formula, symmetry, case, experimental value, theory, remark, result
MgZr2Rh3, P4/mmm, on the lattice of MgTi2Rh3, -, PBEsol, -, room-temperature resistivity 34.1 uOhm cm
CaYIr3Rh, R3m, -, -, r2SCAN+SOC, -, mean atomic volume 17.8 Å3/atom
CuZn2Ge, P63/mmc, -, -, SevenNet-l3i5 (machine-learned potential), -, stiffness matrix element C11 110.8 GPa; stiffness matrix element C12 112.8 GPa; stiffness matrix element C13 66.05 GPa; stiffness matrix element C33 114.2 GPa; stiffness matrix element C44 7.40 GPa
AgCu, P4/nmm, -, -, LDA, doubtful, mean magnitude of the group velocity on the Fermi surface 9.919 10⁵ m/s
CaAlF6, Fm-3m, -, -, PET-MAD-S 1.6 (machine-learned potential), -, Voigt–Reuss–Hill shear modulus 22.59 GPa; VRH Young's modulus 60.69 GPa; stiffness matrix element C11 159.9 GPa; stiffness matrix element C12 16.78 GPa; stiffness matrix element C44 7.68 GPa; Poisson's ratio (Voigt–Reuss–Hill average) 0.343
Sc6AlGaSi4, C2/m, -0.8% biaxial strain parallel to (001), -, PET-OMAD-S (machine-learned potential), -, "E_strained − E_unstrained 1.792 meV/atom; average in-plane normal stress (+ tensile, − compressive) -1.974 GPa"
HfTi2S6, R-3, cell parameters taken from HfZr2S6, -, HSE06+D3, -, calculated band-gap energy 1.42 eV
Y2AsTe, R-3m, -, -, PET-MAD-S 1.6 (machine-learned potential), -, formation energy from the elements -1.76 eV/atom
Nb2Os, P-3m1, -, -, r2SCAN-L, -, mean atomic volume 16.6 Å3/atom
NiPdAg2O4, P2/m, +1% biaxial strain parallel to (001), -, PBEsol, -, "E_strained − E_unstrained 1.342 meV/atom; average in-plane normal stress (+ tensile, − compressive) 1.715 GPa"
fluorite-type PtGa2, Fm-3m, uniaxial strain ∥ [001]: +2%, unstrained PtGa2 (Fm-3m): volume 17.21 Å³/atom (diffraction), rVV10, -, mean atomic volume 18.8 Å3/atom
KSrRhH6, F-43m, +1% biaxial strain parallel to (110), -, r2SCAN+D3(BJ)-ATM, without LO-TO splitting, ω_max(Γ) 1902 1/cm
NiCu2, I4/mmm, uniaxial strain ∥ [110]: -0.8%, -, HSE06, -, lowest optical phonon frequency at Γ (imaginary shown as negative) 146.4 1/cm
TaNb5N3, Cm, -, -, vdW-DF3-opt2, -, electronic DOS in a window of about ±0.2 eV centered on the Fermi energy 0.390 states/eV per atom
Ta4Cr, R-3m, -, -, MACE-MPA-0 (machine-learned potential), -, formation energy from the elements 0.05 eV/atom
beta-gallium selenide, -, P63/mmc symmetry prior to optimization, band gap 2.09 eV (hexagonal), ωB97X, -, calculated band-gap energy 6.05 eV
Sr2Se3, I41md, -, -, LDA, without LO-TO splitting, ω_max(Γ) 210 1/cm
Ga2SbS4, I4/m, +0.8% biaxial strain parallel to (001), -, optB86b-vdW, "doubtful: a missing or small moment may come from starting with too little spin, or none", electronic DOS in a window of about ±0.2 eV centered on the Fermi energy 0.663 states/eV per atom
ordered Hf0.5Zr0.5O2, Pc, -, -, optB88-vdW, -, calculated direct band gap 4.210 eV
ordered Sn0.8Ge0.2Se, R-3m, -, -, PBEsol, without LO-TO splitting, ω_max(Γ) 165 1/cm
Rb2PdF2I2, Pmm2, -, -, r2SCAN, -, CBM effective mass 0.86 m₀
Al2CO (aluminum monoxycarbide), R-3m, -, -, r2SCAN, -, mean atomic volume 9.9 Å3/atom
ordered Ca0.25Sr0.75S, P4/mmm, -, -, DD-r2SCANH, -, calculated band-gap energy 4.27 eV
MnCr2Se4, P-1, -3% biaxial strain parallel to (001), -, r2SCAN, -, mean atomic volume 19.6 Å3/atom
tetragonal barium tungstate, -, +2% biaxial strain parallel to (001), -, PET-OMat-S (machine-learned potential), -, mean atomic volume 18.0 Å3/atom
SrPb2O2F2, C2/m, -, -, LDA, doubtful, hole eff. mass (directional harmonic avg.) 1.714 m₀
ordered Mg0.8Zn0.2O, I4/m, -, -, WC, doubtful: it includes the strain energy of another functional's geometry, formation energy from the elements -2.50 eV/atom
HfNbAg, P4/nmm, -, -, r2SCAN, -, lowest optical phonon frequency at Γ (imaginary shown as negative) 64.73 1/cm
Ga2SiSe, I-42d, -, -, PBEsol, -, hole eff. mass (directional harmonic avg.) 0.170 m₀; Voigt–Reuss–Hill shear modulus 34.38 GPa; VRH Young's modulus 87.02 GPa; stiffness matrix element C11 92.19 GPa; stiffness matrix element C12 48.56 GPa
CoAs2O6, P-31m, -, "ordered moment 2.66 μB (for Co, low-temperature neutron powder diffraction)", r2SCAN, not the ground state, largest local magnetic moment (spin contribution) 2.699 μ_B
LiNb3O8 (lithium triniobate), Cm, -, -, r2SCAN, -, a-axis lattice constant 12.98 Å; b-axis lattice constant 3.835 Å; lattice parameter c 6.748 Å; crystallographic density Dx 4.297 g/cm³; average nearest-neighbor distance 1.876 Å; β (conventional cell) 107.8 °
K2Li2ZrSe4, C222, -, -, PBEsol, -, compression modulus 17 GPa